First-principles data

| crystal | space group | case | functional | result | experiment |
|---|---|---|---|---|---|
| MoSi2-type Au2Al | I4/mmm, tetragonal | at 8 GPa | GGA-PBEsol | lattice constant a 3.269 Å; unit cell dimension c 8.644 Å; calculated density 15.13 g/cm^3; mean nearest-neighbor separation 2.680 Å; smallest first-neighbour distance of aluminum 2.680 Å; longest Al–X distance (X = first-shell neighbor) 3.269 Å | - |
| BiSbSeTe2 | - | 2D slab | GGA-PBE | lattice constant a 4.286 Å; mean nearest-neighbor separation 3.003 Å; out-of-plane distance between the outermost atoms 7.371 Å | - |
| MnSe | R-3m | -0.75% biaxial strain in the (0001) plane | GGA-PBEsol | lattice constant a 3.726 Å; unit cell dimension c 9.210 Å; calculated density 6.025 g/cm^3; mean nearest-neighbor separation 2.643 Å; smallest first-neighbour distance of selenium 2.643 Å; longest Se–X distance (X = first-shell neighbor) 2.643 Å | unstrained MnSe (Fm-3m): density = 5.45 g/cm³ |
| YAgO3 | P63cm, hexagonal | at 16 GPa | GGA-PBE | lattice constant a 6.259 Å; unit cell dimension c 11.26 Å; calculated density 6.383 g/cm^3; mean nearest-neighbor separation 2.046 Å; smallest first-neighbour distance of yttrium 2.230 Å; longest Y–X distance (X = first-shell neighbor) 2.362 Å | - |
| PbTiTa2Se8 | Cm, monoclinic | - | GGA-PBEsol | lattice constant a 18.62 Å; b 4.992 Å; unit cell dimension c 6.897 Å; calculated density 6.515 g/cm^3; mean nearest-neighbor separation 2.460 Å; angle β between the conventional lattice vectors a and c 96.91 deg | - |
| lead zirconate (PbZrO3) | Pnma, orthorhombic | - | GGA-PBE | lattice constant a 5.899 Å; b 8.319 Å; unit cell dimension c 5.875 Å; calculated density 7.981 g/cm^3; mean nearest-neighbor separation 2.211 Å; minimum pair distance r_min around Pb sites 2.571 Å | PbZrO3 (Pbam): density = 8.3 g/cm³ |
| LiInOTe | Pmm2 | -2.25% biaxial strain in the (001) plane | GGA-PBE | lattice constant a 3.673 Å; b 4.045 Å; unit cell dimension c 5.900 Å; calculated density 5.026 g/cm^3; mean nearest-neighbor separation 2.306 Å; lattice strain Δd/d_0 of the (001) planes 4.016 % | - |
| GaAlPSb | P3m1, trigonal | +2% biaxial strain in the (0001) plane | GGA-PBEsol | lattice constant a 4.164 Å; unit cell dimension c 6.707 Å; calculated density 4.114 g/cm^3; mean nearest-neighbor separation 2.464 Å; smallest first-neighbour distance of phosphorus 2.376 Å; longest P–X distance (X = first-shell neighbor) 2.498 Å | - |
| TiMoRu2N2 | P4mm, tetragonal | - | DFT-LDA | lattice constant a 2.950 Å; unit cell dimension c 7.909 Å; calculated density 9.021 g/cm^3; mean nearest-neighbor separation 1.989 Å | - |
| Li2TiWO6 | R3, rhombohedral | - | GGA-PBEsol | lattice constant a 5.069 Å; unit cell dimension c 14.09 Å; calculated density 5.427 g/cm^3; mean nearest-neighbor separation 1.895 Å; smallest first-neighbour distance of lithium 2.084 Å; longest Li–X distance (X = first-shell neighbor) 2.252 Å | - |
| BAlN2 | P-4m2, tetragonal | -1% biaxial strain in the (001) plane | GGA-PBEsol | lattice constant a 2.769 Å; unit cell dimension c 4.162 Å; calculated density 3.425 g/cm^3; mean nearest-neighbor separation 1.685 Å; smallest first-neighbour distance of boron 1.632 Å; longest B–X distance (X = first-shell neighbor) 1.632 Å | - |
| Cd2ZnSe3 | P3m1 | - | GGA-PBE | lattice constant a 4.259 Å; unit cell dimension c 10.50 Å; calculated density 5.305 g/cm^3; mean nearest-neighbor separation 2.577 Å | - |
| orthorhombic magnesium germanium nitride | - | - | DFT-LDA | lattice constant a 5.457 Å; b 6.562 Å; unit cell dimension c 5.133 Å; calculated density 4.515 g/cm^3; mean nearest-neighbor separation 1.899 Å; smallest first-neighbour distance of nitrogen 1.841 Å | a = 5.494, b = 6.611, c = 5.166 Å (wurtzite-derived orthorhombic, powder, on the paper's own axes), density = 4.41 g/cm³ (X-ray density, X-ray powder diffraction) |
| hexagonal tungsten trioxide | P6/mmm, hexagonal | at 5 GPa | GGA-PBE | lattice constant a 7.385 Å; unit cell dimension c 3.806 Å; calculated density 6.424 g/cm^3; mean nearest-neighbor separation 1.905 Å; smallest first-neighbour distance of tungsten 1.903 Å; longest W–X distance (X = first-shell neighbor) 1.906 Å | WO3 (P21/c) at ambient pressure: density = 7.16 g/cm³ (specific gravity); WO3 (P6/mmm) at ambient pressure: a = 7.298, c = 3.899 Å (powder, diffraction) |
| Ag2CuSn | P3m1, trigonal | at 5 GPa | r²SCAN | lattice constant a 3.012 Å; unit cell dimension c 8.752 Å; calculated density 9.610 g/cm^3; mean nearest-neighbor separation 2.706 Å; smallest first-neighbour distance of silver 2.636 Å; longest Ag–X distance (X = first-shell neighbor) 3.012 Å | - |
| Hg2PI | R3m | +2.4% uniaxial strain along [11-20] | PBE+D3(BJ) | lattice constant a 4.354 Å; unit cell dimension c 22.95 Å; calculated density 7.259 g/cm^3; mean nearest-neighbor separation 2.610 Å; smallest first-neighbour distance of mercury 2.443 Å; longest Hg–X distance (X = first-shell neighbor) 2.550 Å | - |
| Na2H2OS | Pm, monoclinic | - | GGA-PBEsol | lattice constant a 3.595 Å; b 3.919 Å; unit cell dimension c 6.025 Å; calculated density 1.904 g/cm^3; mean nearest-neighbor separation 1.550 Å; angle β between the conventional lattice vectors a and c 99.22 deg | - |
| GeSiO4 | Cc, monoclinic | -1.6% biaxial strain in the (001) plane | GGA-PBE | lattice constant a 5.050 Å; b 8.730 Å; unit cell dimension c 8.559 Å; calculated density 2.901 g/cm^3; mean nearest-neighbor separation 1.650 Å; smallest first-neighbour distance of silicon 1.622 Å | - |
| Hf5S2Se8 | P-3m1, trigonal | - | PBE+D3(BJ) | lattice constant a 3.696 Å; unit cell dimension c 30.11 Å; calculated density 7.403 g/cm^3; mean nearest-neighbor separation 2.636 Å | - |
| GeSiN2O | P21, monoclinic | -2.4% biaxial strain in the (001) plane | GGA-PBEsol | lattice constant a 5.243 Å; b 4.869 Å; unit cell dimension c 5.426 Å; calculated density 3.868 g/cm^3; mean nearest-neighbor separation 1.692 Å; smallest first-neighbour distance of germanium 1.758 Å | - |
| wurtzite MgTe | P63mc | started as wurtzite | GGA-PBE | lattice constant a 4.607 Å; unit cell dimension c 7.499 Å; calculated density 3.660 g/cm^3; mean nearest-neighbor separation 2.817 Å; minimum pair distance r_min around Mg sites 2.817 Å | a = 4.54, c = 7.395 Å, density = 3.85 g/cm³ (wurtzite) |
| ZnHgTe2 | R3m, rhombohedral | - | GGA-PBE | lattice constant a 4.525 Å; unit cell dimension c 22.24 Å; calculated density 6.585 g/cm^3; mean nearest-neighbor separation 2.725 Å; smallest first-neighbour distance of tellurium 2.666 Å; longest Te–X distance (X = first-shell neighbor) 2.848 Å | - |
| Fe2Co3Ni | P3m1, trigonal | +3% biaxial strain in the (11-20) plane | GGA-PBE | lattice constant a 2.555 Å; unit cell dimension c 12.77 Å; calculated density 8.203 g/cm^3; mean nearest-neighbor separation 2.457 Å; smallest first-neighbour distance of nickel 2.457 Å; longest Ni–X distance (X = first-shell neighbor) 2.587 Å | - |
| CuAu-ordered InGaSb2 | - | -2% uniaxial strain along [110] | GGA-PBEsol | lattice constant a 4.440 Å; unit cell dimension c 6.366 Å; calculated density 5.666 g/cm^3; mean nearest-neighbor separation 2.701 Å; smallest first-neighbour distance of antimony 2.669 Å; longest Sb–X distance (X = first-shell neighbor) 2.797 Å | - |